Computed values

SnSi2CGe2 (space group #156), -2% biaxial strain in the (0001) plane
functional: r2SCAN+SOC
volume per atom: 18.8 Å³ per atom

CrB (space group #63), +1.6% biaxial strain in the (001) plane
functional: SevenNet-l3i5 (machine-learned potential)
volume per atom: 8.5 Å³ per atom
expt.: unstrained CrB (Cmcm): volume = 8.50 Å³/atom (diffraction)

Ir7Pt (space group Cmmm), -2.4% biaxial strain in the (010) plane
functional: DFT (PBEsol)
volume per atom: 13.8 Å³ per atom

Ti3AlN (space group #221)
functional: PET-MAD-S 1.6 (machine-learned potential)
volume per atom: 14.0 Å³ per atom

HfZr3S8 (space group #111), at 3 GPa
functional: DFT (PBE)
volume per atom: 20.0 Å³ per atom

Sr2FeVO6 (space group #123), at 16 GPa
functional: DFT (PBEsol)
volume per atom: 10.2 Å³ per atom

cubic Nb3Sn
functional: DFT (r2SCAN)
volume per atom: 18.7 Å³ per atom
expt.: volume = 18.42 Å³/atom (diffraction)

LiIn5Te8 (space group #5)
functional: PET-OMat-S+D3(BJ) (machine-learned potential)
volume per atom: 34.1 Å³ per atom

Na6AsPS4Se4 (space group #1), -1% biaxial strain in the (001) plane
functional: PET-OMAD-S+D3(BJ) (machine-learned potential)
volume per atom: 20.7 Å³ per atom

rhombohedral graphite (C) (space group R-3m), started as R-3m (form 2)
functional: GFN1-xTB (tight binding)
volume per atom: 8.5 Å³ per atom
expt.: volume = 8.74 Å³/atom (diffraction)

W2SSe3 (space group P3m1)
functional: GFN1-xTB (tight binding)
volume per atom: 18.3 Å³ per atom

cubic BaTiO3 (space group #221), started as Pmmm
functional: DFT (PBEsol)
volume per atom: 12.5 Å³ per atom
expt.: volume = 12.86 Å³/atom (diffraction)

Mg3Be3Zn2S8 (space group #12), at 4 GPa
functional: MACE-MPA-0 (machine-learned potential)
volume per atom: 16.2 Å³ per atom

cubic KNbO3, +0.75% biaxial strain in the (001) plane
functional: AM05
volume per atom: 12.9 Å³ per atom
expt.: unstrained KNbO3 (P4mm): volume = 12.98 Å³/atom (diffraction)

Ta2C (space group #162)
functional: DFT (PBE)
volume per atom: 14.0 Å³ per atom
expt.: Ta2C (P-3m1): volume = 13.77 Å³/atom (293 K, diffraction)

HfTiO4 (space group #119), -0.8% biaxial strain in the (001) plane
functional: revPBE
volume per atom: 13.2 Å³ per atom